DFT results

Crystal	Space group	System	Method	Remark	Volume [Å3/atom]	experiment
Au5Zn3	P4/mmm	+1.5% biaxial strain in the (001) plane	DFT (PBEsol)	-	16	-
InMnVF6	P312, #149	uniaxial [11-20] strain of -3.6%	DFT (PBEsol)	-	16	-
Mg3HgZn4Te8	P3m1	-	HSE06 hybrid DFT	-	32	-
chalcopyrite AgGaSe2	I-42d	-	PET-OMat-S+D3(BJ) (machine-learned potential)	-	25	volume = 24.26 Å³/atom (diffraction)
RuNiAl2	P4/mmm, #123	(100)-plane biaxial strain: +1%	DFT (PBEsol)	-	13	-
SrLa3Mg4	I4/mmm	-	r2SCAN meta-GGA	-	33	-
L12 FePd3	Pm-3m, #221	-	r2SCAN meta-GGA	-	14	-
TaWN2	P-6m2, #187	(0001)-plane biaxial strain: -3.6%	r2SCAN meta-GGA	-	10	-
hcp Ar	-	-	r²SCAN+D3(BJ)	-	37	-
Fe5CoNi	Cm, #8	-	r2SCAN meta-GGA	-	12	-
cubic Cu3N	-	-	r²SCAN+D3(BJ)-ATM	-	13	volume = 13.87 Å³/atom (diffraction)
Pb4ZnSeTe4	I4/mmm, #139	-	SCAN+rVV10	-	32	-
InSb	Cmcm, #63	(100)-plane biaxial strain: +2%	DFT (PBEsol)	-	28	unstrained InSb (F-43m): volume = 33.98 Å³/atom (diffraction)
Co2RhNi2Al5	P4mm, #99	-	SevenNet-l3i5 (machine-learned potential)	-	12	-
Ta5Al2C3	R-3m, #166	-	DFT (PBEsol)	-	13	-
rutile SnO2	P42/mnm, #136	(100)-plane biaxial strain: -2.25%	DFT (PBEsol)	-	12	unstrained SnO2 (P42/mnm): volume = 11.97 Å³/atom (diffraction)
ErSc2Ga4	I4/mmm, #139	-	MACE-MPA-0 (machine-learned potential)	-	20	-
SrNi3O4	Cmmm, #65	-	DFT (PBEsol)	-	13	-
SnPt2S2Se4	P3m1	-2.4% uniaxial strain along [1-100]	rev-vdW-DF2	-	21	-
SiCl3	R-3, #148	(0001)-plane biaxial strain: -0.8%	optB88-vdW	-	27	-
Cs3ScF6	Fm-3m, #225	-	rSCAN	-	22	-
Ag3AsS4	Pmn21, #31	pressurized to 2 GPa	DFT (PBEsol)	-	21	Ag3AsS4 (Pmn21) at ambient pressure: volume = 22.33 Å³/atom (diffraction)
Pb3SnCd2Te6	P-3m1, #164	P-3m1 ordering, 17% unlike pairs	r2SCAN meta-GGA	-	32	-
Y2Mo2O7 pyrochlore	-	uniaxial [001] strain of +0.8%	r2SCAN meta-GGA	-	12	unstrained Y2Mo2O7 (Fd-3m): volume = 12.17 Å³/atom (diffraction)
orthorhombic perovskite YScO3	-	-	r2SCAN meta-GGA	-	12	-
CaRhAs	P213, #198	pressurized to 4 GPa	DFT (PBEsol)	-	20	-
ZnTe	P6422, #181	-	bond-order (force field)	doubtful: it relaxed to a cell whose proportions differ from the given one's by over 8%	25	ZnTe (F-43m): volume = 28.22 Å³/atom (diffraction)
TiWRu3Co3	P-4m2, #115	-	MACE-MPA-0 (machine-learned potential)	-	13	-
Au3POSe3	Cm	-	DFT (PBEsol)	-	24	-
GeS2	I-42d, #122	(100)-plane biaxial strain: -1%	r2SCAN meta-GGA	-	24	unstrained GeS2 (I-42d): volume = 22.88 Å³/atom (diffraction)
Mo3Ru3Ga2	R3m, #160	(0001)-plane biaxial strain: +2%	r2SCAN meta-GGA	-	15	-
CdZnSeTe	Pmm2	-	DFT (PBEsol)	-	28	-